{"formula": "Au4In2Ga", "sg": "Cmcm", "xc": "DFT-r2SCAN", "cell volume per atom [A^3/atom]": 22.2}
{"formula": "RbCdVCl₆", "sg": "No. 5", "xc": "r2SCAN+U+rVV10", "cell volume per atom [A^3/atom]": 29.2}
{"formula": "Y₃BiSe₆", "sg": "No. 11", "xc": "r2SCAN+rVV10", "cell volume per atom [A^3/atom]": 26.9}
{"formula": "cuspidine-type Nd₄Ga₂O₉", "xc": "DFT-r2SCAN", "cell volume per atom [A^3/atom]": 15.6}
{"formula": "TlMnFe₂Cl₈", "sg": "No. 1", "xc": "r2SCAN+U+rVV10", "cell volume per atom [A^3/atom]": 26.5}
{"formula": "LaAu₂Ga₂", "sg": "No. 139", "xc": "DFT-r2SCAN", "cell volume per atom [A^3/atom]": 20.9}
{"formula": "SrCa₂Pd₆PtB₂", "sg": "No. 166", "xc": "DFT-r2SCAN", "cell volume per atom [A^3/atom]": 16.8}
{"formula": "Sr₁₂P₅N₂", "sg": "No. 12", "xc": "r2SCAN+rVV10", "cell volume per atom [A^3/atom]": 31.1}
{"formula": "CaAg₂IrF₈", "sg": "No. 10", "xc": "DFT-r2SCAN", "cell volume per atom [A^3/atom]": 13.9}
{"formula": "Na₃Li₄Sn₂", "sg": "No. 164", "xc": "DFT-r2SCAN", "cell volume per atom [A^3/atom]": 21.9}
{"formula": "CaY₄S₄", "sg": "No. 12", "xc": "DFT-r2SCAN", "cell volume per atom [A^3/atom]": 23.2}
{"formula": "SrBiIn₂O₆", "sg": "No. 146", "xc": "DFT-r2SCAN", "cell volume per atom [A^3/atom]": 14.3}
{"formula": "Sc₈Ag₂Sn", "sg": "No. 12", "xc": "DFT-r2SCAN", "cell volume per atom [A^3/atom]": 22.6}
{"formula": "Ba₂IrPdGe", "sg": "No. 129", "xc": "DFT-r2SCAN", "cell volume per atom [A^3/atom]": 29.2}
{"formula": "C₅H₁₁N₂O₅P", "sg": "No. 2", "xc": "r2SCAN+rVV10", "cell volume per atom [A^3/atom]": 8.9, "experiment": "volume = 9.31 Å³/atom (120 K, diffraction)"}
{"formula": "MgAu₂", "sg": "No. 139", "xc": "DFT-r2SCAN", "cell volume per atom [A^3/atom]": 17.6}
{"formula": "CsNiFeF₆", "sg": "No. 74", "xc": "r2SCAN+U", "cell volume per atom [A^3/atom]": 15.5}
{"formula": "MnAmS₃", "sg": "No. 62", "xc": "DFT-r2SCAN", "cell volume per atom [A^3/atom]": 19.1}
{"formula": "Pd₆ZnSb", "sg": "No. 123", "xc": "DFT-r2SCAN", "cell volume per atom [A^3/atom]": 15.4}
{"formula": "CuTiF₆", "sg": "No. 15", "xc": "DFT-r2SCAN", "cell volume per atom [A^3/atom]": 12.1}
{"formula": "CsTl(SeH)₂", "sg": "No. 87", "xc": "r2SCAN+rVV10", "cell volume per atom [A^3/atom]": 25.4}
{"formula": "Ba4BiTe2Cl", "sg": "I4/mmm", "xc": "r2SCAN+rVV10", "cell volume per atom [A^3/atom]": 42.0}
{"formula": "MnNi6Zn", "sg": "P-6m2", "xc": "DFT-r2SCAN", "cell volume per atom [A^3/atom]": 11.1}
{"formula": "C₁₄H₁₃ClHgN₄O₃", "sg": "No. 9", "xc": "r2SCAN+rVV10", "cell volume per atom [A^3/atom]": 10.3}